Compound; Symmetry; Case; Functional; Result; experiment
CaV₂O₆ (calcium metavanadate); C2/m; -; r²SCAN; "highest vibration at Γ, without the longitudinal shift 1001 cm⁻¹; strongest Raman line between 120 and 400 cm⁻¹ 162 cm⁻¹; scattering efficiency of the strongest Raman line between 120 and 400 cm⁻¹ 535.2 10⁻⁹ per cm and steradian; share of the strongest Raman line between 120 and 400 cm⁻¹ in the spectrum's area 23 %; scattering efficiency of all the Raman lines between 120 and 400 cm⁻¹, longitudinal ones aside 1259.4 10⁻⁹ per cm and steradian"; highest zone-centre phonon 958 cm⁻¹ (powder, Raman spectroscopy)
BPH₆; R3; -; HSE06; calculated band gap 7.00 eV; -
GeSi4C5; Imm2; -; r²SCAN; bulk modulus 220 GPa; -
Ga₂InN₃; Cc; -; r2SCANh, of the electrons alone, at long wavelengths; "birefringence 0.015; refractive index 2.427"; -
Al₂Pt₃Ba₃; P6̄2m; -; vdW-DF3-opt2; net magnetic moment 0.00 μB per atom; -
Al₃RuMn₅B₆; Amm2; -; r²SCAN; volume 9.7 Å³ per atom; -
Nb4VO5; R-3m; -; r2SCAN+U; "shear modulus 134 GPa; Young's modulus 330 GPa"; -
ordered SnSe₀.₂S₀.₈; Cmc2₁; -; r²SCAN; net magnetic moment 0.00 μB per atom; -
SnTi₄PbSr₂O₁₂; Imm2; -; r²SCAN; volume 13.2 Å³ per atom; -
MnCoAs; F-43m; -; r²SCAN; "mean linear thermal expansion at 300 K in the full quasi-harmonic approximation by r2SCAN 13.4 10⁻⁶/K; share of the positive part of the expansion at 300 K that modes with a negative Grüneisen parameter cancel, by r2SCAN 0.00 %; estimated high-temperature thermal pressure coefficient by r2SCAN 4.68 MPa/K"; -
Mo₂CrBa₂KO₉; P3̄m1; -; SCAN; volume 12.5 Å³ per atom; -
MoV₃NbHf; R3m; spin-orbit: if heavy; Eliashberg theory (on r2SCAN's linear response, with PBEsol's spin-orbit correction); "coherence length without defects in r2SCAN, with any correction for spin-orbit coupling 24 nm; spread of the superconducting gap over the Fermi surface in r2SCAN, with any correction for spin-orbit coupling 42 %; product of λ and the phonons' mean square energy in r2SCAN, with any correction for spin-orbit coupling 376 meV²"; -
GaFeN₂; I4̄2d; -; r2SCAN+rVV10; formation energy -0.39 eV per atom; -
SnHgAgSr₄Sb; P4/mmm; (102) face; r²SCAN; surface energy 0.61 J/m²; -
Sc3Se4; C2/m; (201) surface; r²SCAN; work function 4.06 eV; -
Rb2SnTe4; P21/m; -; r2SCAN+rVV10; formation energy -0.67 eV per atom; -
ScAgO₂; Pna2₁; (001) face; r²SCAN; surface energy 0.98 J/m²; -
BaNiO₃ (barium nickelate); P6₃cm; -; r²SCAN; "density 6.12 g/cm³; energy above competing phases -106 meV/atom; cohesive energy 5.00 eV/atom"; -
NbO₂ (niobium dioxide); Pnma; -; r²SCAN; "density 5.46 g/cm³; energy above competing phases 164 meV/atom; cohesive energy 6.67 eV/atom; states at Fermi level 0.09 per eV per atom"; NbO2 (tetragonal, I41/a): density 5.9 g/cm³ (theoretical density), cohesive energy 6.9272 eV per atom (0 K)
SbBrCl2; Pnma; -; HSE06+D3; volume 29.3 Å³ per atom; -
Ca3OsN3; Cmcm; -; r²SCAN; "density 5.35 g/cm³; energy above competing phases -72 meV/atom; cohesive energy 4.98 eV/atom; states at Fermi level 0.24 per eV per atom"; -
KGa₂N₅; Cmc2₁; -; r²SCAN; "density 3.83 g/cm³; energy above competing phases 103 meV/atom; cohesive energy 4.13 eV/atom"; -
Zn₃CdMg₂Sr₃Sb₆; P31m; -; Meep, on r2SCAN with the gap of HSE06; wire-grid transmittance at 365 nm 58 %; -
mercury indium sulfide thiospinel; -; temperature: 300; Boltzmann equation in r2SCAN+rVV10; "mean lattice thermal conductivity in r2SCAN with dispersion forces at 300 K 1.8 W/(m K); lattice thermal conductivity in its worst direction at 300 K by the Boltzmann equation in r2SCAN 1.76 W/(m K); ratio of the best direction's lattice thermal conductivity to the worst's at 300 K by the Boltzmann equation in r2SCAN 1.00; mean width of the phonons, as a share of their frequency, at 300 K by the Boltzmann equation in r2SCAN 3.70 %; share of the lattice thermal conductivity that is tunnelling between modes at 300 K by the Boltzmann equation in r2SCAN 16.00 %"; -